## rock-salt LiCl (space group No. 225), (001) facet, 7.6 Å slab
LDA results
valence band maximum below the vacuum level: 7.17 eV

## ReMoW2S8, sheet
PET-OMAD-S (machine-learned potential) results
highest Γ-point phonon frequency of the simulation cell: 428.6 cm-1

## beta-GaSe (space group P63/mmc)
HSE06@PBE results
theoretical min. direct gap: 1.723 eV
experiment: smallest direct gap = 1.97 eV (powder, diffuse reflectance)

## 3R-WS$_{2}$, 2D slab, 2 layers thick
r2SCAN+D3(BJ) results
average electron effective mass: 0.30 m_e

## CsCl-type CsI (space group Pm-3m), (110) surface, 6.6 Å film
HSE06@PBE results
theoretical energy band gap: 4.29 eV
experiment: bulk CsI (CsCl type, Pm-3m): band gap = 6.1 eV (mostly low-temperature values)

## MgSiO$_{3}$, (100)-oriented film, ~12 Å thick, indexed on the ordered crystal's axes, outermost O replaced by S
HSEsol results
theoretical min. direct gap: 3.682 eV

## theta-Al2O3 (space group C2/m), (100) surface, 5.8 Å film
r²SCAN results
surface energy per unit area: 0.75 J/m²
experiment: Al2O3 (phase not stated): mean surface energy = 0.9 J/m²

## Cs$_{2}$GeF$_{6}$ (space group No. 225), (110) facet, 6.5 Å slab
MS2 results
theoretical min. direct gap: 6.520 eV

## CoAuSi$_{2}$ (space group No. 31), (100) facet, 7.0 Å slab
r2SCAN+rVV10 results
surface energy per unit area: 1.68 J/m²

## Ag$_{2}$ZnSiS$_{4}$ (space group No. 7)
MACE-MPA-0+D3(BJ) (machine-learned potential) results
E$_{form}$: -0.56 eV atom⁻¹

## BaSrBi$_{5}$Sb (space group No. 123)
LDA (VWN) results
theoretical energy band gap: 0.00 eV

## ordered In$_{0.75}$Ga$_{0.25}$Te$_{0.5}$Se$_{0.5}$ (space group No. 156)
PBE+D3(BJ) results
lattice parameter a: 4.122 Å
lattice parameter c: 16.62 Å

## ordered Mg$_{0.5}$Cd$_{0.5}$S (space group No. 123)
PET-OMat-S (machine-learned potential) results
volume per atom: 19.5 Å^3/atom

## icosahedral boron arsenide (B$_{6}$As), Si substitutional on As, substituted fraction x = 1/4
GGA-PBE results
theoretical maximum bandgap in the neighbourhood of the Fermi energy: 2.607 eV
theoretical energy of the lowest unoccupied state relative to the highest occupied state: 0.000 eV
experiment: undoped B6As (R-3m): band gap = 3.47 eV (0 K, photoluminescence at 8-294 K)

## Hg3AsSe3SI (space group P63mc), sheet, 3 layers
LDA results
theoretical energy band gap: 0.66 eV

## MnP-type MoAs (space group Pnma), (100) surface, 9.1 Å film
GGA-PBE results
work function φ: 4.73 eV

## ordered Mg$_{0.5}$Zn$_{0.5}$O (space group No. 166), (11$\bar{2}$0) facet, 4.5 Å slab
HSE06@PBE results
theoretical min. direct gap: 1.987 eV
experiment: Mg0.5Zn0.5O (alloy, P63mc): band gap = 4.5 eV (film)

## vacancy-ordered double perovskite Cs2WCl6 (space group Fm-3m), (110) surface, 3.6 Å film
vdW-DF-C09 results
density of states within about 0.2 eV of the Fermi energy: 1.743 states/eV per atom

## PdNiGe$_{2}$ (space group No. 11)
MACE-MPA-0 (machine-learned potential) results
volume per atom: 15.1 Å^3/atom

## CoNi$_{3}$Si$_{8}$ (space group No. 12), neutral vacancy on the Si sublattice (site 1 of 4), cell size N$_{atoms}$ = 36
GGA-PBE results
density of states within about 0.4 eV of the Fermi energy: 0.255 states/eV per atom

## YNbO$_{4}$ (space group No. 13), Ca substitutional on Y, substituted fraction x = 1/4
GGA-PBEsol results
substitution energy: 4.09 eV

## chalcopyrite AgInS$_{2}$ (space group No. 122), Pb substitutional on Ag, substituted fraction x = 1/8
r²SCAN results
substitution energy: 0.99 eV

## clinoenstatite-type MgGeO$_{3}$, (001) facet, 10.2 Å slab
GGA-PBEsol results
electron affinity (EA): 3.87 eV

## TaWS$_{4}$ (space group No. 187), As substitutional on S (next to 3 Ta), substituted fraction x = 1/16
r²SCAN results
remark: doubtful: it includes the strain energy of another functional's geometry
substitution energy: 2.45 eV

## TiW$_{4}$ (space group No. 12), (100) facet, 6.5 Å slab
GGA-PBE results
surface energy per unit area: 3.48 J/m²

## Al2PSb (space group Cm)
HSE06@PBE results
theoretical min. direct gap: 1.586 eV

## TiCr$_{3}$Al$_{2}$C$_{2}$ (space group No. 156), Nb substitutional on Cr (site 3 of 3), doped with 16.7% niobium
r²SCAN results
density of states within about 0.4 eV of the Fermi energy: 0.634 states/eV per atom

## ordered K$_{1.5}$Na$_{0.5}$TeO$_{3}$ (space group No. 147)
SevenNet-l3i5 (machine-learned potential) results
volume per atom: 19.3 Å^3/atom

## In$_{2}$CO (space group No. 160), (11$\bar{2}$0) facet, 7.4 Å slab
r²SCAN results
electron affinity (EA): 4.78 eV

## Mg2Cd2Se3S (space group Cm)
GGA-PBEsol results
average electron effective mass: 0.14 m_e

## BiSb$_{3}$SeTe$_{5}$ (space group No. 8), neutral Sb on the Te site (site 2 of 5), 30-atom simulation cell, with respect to the elemental phases
PET-OMAD-S+D3(BJ) (machine-learned potential) results
energy of formation: 0.42 eV

## Pd2Si (space group P-62m), (10-10) surface, 11.2 Å film
r²SCAN results
density of states within about 0.2 eV of the Fermi energy: 0.243 states/eV per atom